{"compound": "tetragonal intermetallic IrCoGa₂", "space_group": "P4/mmm, no. 123", "method": "DFT-PBEsol", "calculated band gap [eV]": 0.0}
{"compound": "orthorhombic nickel platinum silicide NiPtSi₂", "space_group": "Pmc2₁, no. 26", "method": "TM", "calculated band gap [eV]": 0.0}
{"compound": "triclinic intermetallic FeCo₃Pd", "space_group": "P1, no. 1", "system": "P1 order", "method": "DFT-HSE06", "calculated band gap [eV]": 0.0}
{"compound": "orthorhombic Al1 Au4 Ga1 La2 Zn2", "space_group": "C222, no. 21", "system": "+5.4% shear strain between [100] and [010]", "method": "DFT-HSE06", "calculated band gap [eV]": 0.0}
{"compound": "triclinic C₁₄H₁₄Cl₂HgN₂O", "space_group": "P-1, no. 2", "method": "DD-r2SCANH", "calculated band gap [eV]": 4.3}
{"compound": "Ti4ZrTe10", "space_group": "P-3m1", "method": "optPBE-vdW", "calculated band gap [eV]": 0.0}
{"compound": "monoclinic zirconium platinum sulfide ZrPtS₄", "space_group": "P2/m, no. 10", "system": "+1% uniaxial strain along [001], other dimensions held", "method": "rSCAN", "calculated band gap [eV]": 0.9}
{"compound": "monoclinic Cu4 Ge2 S1 Se4 Te1", "space_group": "Cm, no. 8", "system": "-2% biaxial strain in the (010) plane", "method": "HSE12", "calculated band gap [eV]": 1.3}
{"compound": "hexagonal N", "space_group": "P6₃/mmc, no. 194", "system": "at 1 GPa", "expt.": "N2 (Pa-3): optical gap 8.5 eV (film, 6 K, VUV absorption)", "method": "r2SCAN+D3(BJ)", "calculated band gap [eV]": 6.9}
{"compound": "β-CrPO₄", "system": "spins alternating (110) planes", "method": "mBJ", "calculated band gap [eV]": 3.3}
{"compound": "rhombohedral scandium indium gallium nitride Sc₂In₂GaN₅", "space_group": "R-3m, no. 166", "method": "DFT-r2SCAN", "calculated band gap [eV]": 2.1}
{"compound": "hexagonal nickel oxide NiO₂", "space_group": "P6₃mc, no. 186", "method": "mTASK", "calculated band gap [eV]": 1.6}
{"compound": "tetragonal O4 Si1 Sn1", "space_group": "P4₁22, no. 91", "method": "HSE12s", "calculated band gap [eV]": 5.0}
{"compound": "ZrSe2", "space_group": "R3m", "system": "on the lattice of MoSe2", "expt.": "unstrained ZrSe2 (P-3m1): band gap 1.12 eV (single crystal, optical absorption)", "method": "r2SCAN+D3(BJ)", "calculated band gap [eV]": 0.0}
{"compound": "tetragonal lead scandium oxide Pb₂Sc₂O₅", "space_group": "P4/mmm, no. 123", "method": "DFT (LDA)", "calculated band gap [eV]": 0.8}
{"compound": "ZnSe", "space_group": "P63/mmc", "expt.": "ZnSe (F-43m): band gap 2.58 eV (298 K)", "method": "rMS-RPBEl", "calculated band gap [eV]": 0.0}
{"compound": "Ga2B6N5P3", "space_group": "P3m1", "method": "DFT-HSE06", "calculated band gap [eV]": 1.3}
{"compound": "hexagonal N8 Pb3 Si3", "space_group": "P-6, no. 174", "system": "+1.6% biaxial strain in the (0001) plane", "method": "DFT-PBEsol", "calculated band gap [eV]": 0.0}
{"compound": "C14H8AuSb6O2", "space_group": "P-1", "system": "at 3 GPa", "method": "HSE06+D3(BJ)", "calculated band gap [eV]": 0.0}
{"compound": "monoclinic Al4 As2 Ga1 P3", "space_group": "Cm, no. 8", "method": "DFT-HSE06", "calculated band gap [eV]": 1.9}
{"compound": "K4HgP2", "space_group": "R-3m", "system": "+0.5% biaxial strain in the (11-20) plane", "method": "DFT-r2SCAN", "calculated band gap [eV]": 1.3}
{"compound": "monoclinic Ag2 Mn1 Sb2 Te6", "space_group": "C2/m, no. 12", "method": "LDA+SOC", "calculated band gap [eV]": 0.0}
{"compound": "AgCd2InSe4", "space_group": "Cm", "method": "DFT-r2SCAN", "calculated band gap [eV]": 0.2}
{"compound": "Fe3CoPd2Ni6", "space_group": "P4mm", "system": "+0.5% biaxial strain in the (110) plane", "method": "DFT-HSE06", "calculated band gap [eV]": 0.0}